DFT results

PET-OMat-S (machine-learned potential) run on FePt4Pd4 (I4/mmm, #139) finished: formation energy from the elements = -0.12 eV/atom
DFT (PBEsol) run on Li3PO4 (Pnma), +2% biaxial strain in the (010) plane (remark: without LO-TO splitting) finished: maximum zone-center phonon frequency (no LO-TO splitting) = 1114 cm-1 [expt.: unstrained Li3PO4 (Pnma): highest zone-centre phonon = 1153 cm⁻¹ (powder, infrared absorption)]
EV93 run on Co5AlCu (I4mm), +0.8% biaxial strain in the (001) plane finished: DOS within ~0.2 eV of E_F = 1.022 states/eV per atom, spin polarisation near the Fermi level = -67.26 %, largest local magnetic moment (spin contribution) = 1.766 μ_B
DFT (r2SCAN) run on Y4GeBiSe2 (Imma, #74), Imma order with 46% unlike pairs finished: formation energy from the elements = -1.61 eV/atom
DFT (PBEsol) run on BeMnSe2 (I-42d, #122) finished: atomic volume = 19.8 Å^3/atom
EAM (force field) run on FeCo9Pt2 (P3m1, #156) finished: atomic volume = 11.7 Å^3/atom
r2SCAN+D3(BJ) run on W3MoS8 (Imm2, #44) finished: directionally averaged hole effective mass (harmonic mean) = 0.670 m_0
GAM run on rock-salt InP (Fm-3m), +0.8% uniaxial strain along [110] finished: calculated bandgap energy = 0.00 eV [expt.: unstrained InP (phase not stated): band gap = 1.35 eV (direct, approximate)]
DFT (PBEsol) run on CaBi2TiO6 (P-6m2, #187), on the lattice of CaBi2HfO6 (remark: doubtful: the gap is so narrow that the bands may be crossed or inverted) finished: calculated bandgap energy = 0.12 eV
DFT (r2SCAN) run on CdMgSeTe (Pmn21, #31) finished: formation energy from the elements = -0.97 eV/atom
DFT (PBEsol) run on NiAgSn2 (P21/m, #11), -1.5% uniaxial strain along [010] finished: lattice constant a = 5.529 Å, lattice constant b = 4.000 Å, unit cell dimension c = 7.214 Å, density ρ = 9.008 g/cm³, avg. NN distance r_NN = 2.663 Å, shortest Sn nearest-neighbour distance = 2.639 Å
HISS run on Ta2TiMoSi4 (Pmm2, #25), -0.5% uniaxial strain along [010] finished: atomic volume = 15.0 Å^3/atom
DFT (PBEsol) run on CaTiN2 (P3m1, #156) finished: formation energy from the elements = -1.27 eV/atom
hybrid DFT (HSE06) run on TaRhNi2 (P4/mmm, #123) finished: Debye temperature from elastic wave velocities = 438.4 K
DFT (PBEsol) run on SrSnS2 (R-3m, #166) finished: density ρ = 4.391 g/cm³, avg. NN distance r_NN = 2.940 Å, lattice constant a = 4.159 Å, unit cell dimension c = 20.48 Å, shortest distance between tin and a neighbouring atom = 2.934 Å
SCAN run on Mn2CoZnC (P4/mmm) (remark: doubtful) finished: atomic volume = 11.6 Å^3/atom
DFT (r2SCAN) run on Hf2N2Se (P63/mmc, #194), -0.8% biaxial strain in the (0001) plane finished: electron effective mass m* = 0.42 m_0
hybrid DFT (HSE06) run on Y2CrMoCSi2 (Cm, #8) finished: calculated bandgap energy = 0.00 eV
MACE-MPA-0 (machine-learned potential) run on ZrCo2As2 (P-3m1) finished: G_Hill = 54.19 GPa, E_Hill = 143.4 GPa, second-order elastic constant C11 = 218.9 GPa, second-order elastic constant C12 = 114.6 GPa, second-order elastic constant C13 = 91.01 GPa, second-order elastic constant C33 = 193.8 GPa
MACE-MPA-0 (machine-learned potential) run on KAuSe (P4/nmm, #129) finished: atomic volume = 27.2 Å^3/atom [expt.: KAuSe (Cmcm): volume = 29.27 Å³/atom (diffraction)]
HSE06@PBE run on InGaSSe, 2D sheet, +1.5% biaxial strain in its plane finished: calculated bandgap energy = 2.42 eV
PET-MAD-S 1.6 (machine-learned potential) run on GaAl6P4As3 (R3m) finished: second-order elastic constant C44 = 38.68 GPa, Hill-averaged Poisson ratio = 0.252, hardness (Vickers, empirical estimate) = 6.647 GPa, longitudinal wave velocity of the polycrystalline aggregate = 6.437 km/s, shear sound speed (polycrystalline) = 3.707 km/s, Debye temperature from elastic wave velocities = 440.8 K
r2SCAN+rVV10 run on Sn4Mg4Te3Se5 (Cmm2, #35) finished: directionally averaged hole effective mass (harmonic mean) = 0.255 m_0
PBEsol0 run on Cs2CeCl6 (cesium hexachlorocerate(IV)) (Fm-3m, #225) finished: calculated bandgap energy = 4.36 eV
DFT (PBEsol) run on Fe5Co6Ga (Immm, #71) finished: total magnetic moment per atom = 1.92 μ_B/atom
MS0 run on Ca2Cu3Zn (R-3m, #166) (remark: doubtful: it includes the strain energy of another functional's geometry) finished: formation energy from the elements = -0.11 eV/atom
r2SCAN+D3(BJ) run on Ga2ClBr5 (Pm, #6) finished: atomic volume = 32.5 Å^3/atom
DFT (r2SCAN) run on Y2TiFe3Ge4 (C222) (remark: doubtful: it includes the strain energy of another functional's geometry) finished: formation energy from the elements = -0.53 eV/atom
DFT (PBEsol) run on Fe2TeSeS2 (Pm), +1% biaxial strain in the (100) plane finished: atomic volume = 16.1 Å^3/atom
DFT (r2SCAN) run on TiPd (P4/nmm, #129) finished: DOS within ~0.2 eV of E_F = 0.953 states/eV per atom, average Fermi velocity = 2.373 10⁵ m/s, G_Hill = 49.87 GPa, E_Hill = 135.0 GPa, second-order elastic constant C11 = 180.9 GPa, second-order elastic constant C12 = 147.6 GPa
DFT (PBEsol) run on Cu4SiGeS6 (P1, #1) finished: formation energy from the elements = -0.43 eV/atom
PET-OMAD-S (machine-learned potential) run on Cs3Rb2AuBiSb (R3m, #160) finished: atomic volume = 42.2 Å^3/atom